{"formula": "damiaoite (In₂Pt)", "xc": "DFT (PBEsol)", "atomic volume [Å³/atom]": 21.5, "expt.": "volume = 21.37 Å³/atom (diffraction)"}
{"formula": "Ni₂CoSi₆", "sg": "I4/mmm, tetragonal", "case": "at a pressure of 4.5 GPa", "xc": "DFT (PBEsol)", "average DOS within approximately ±0.2 eV of the Fermi level [states/eV per atom]": 0.139}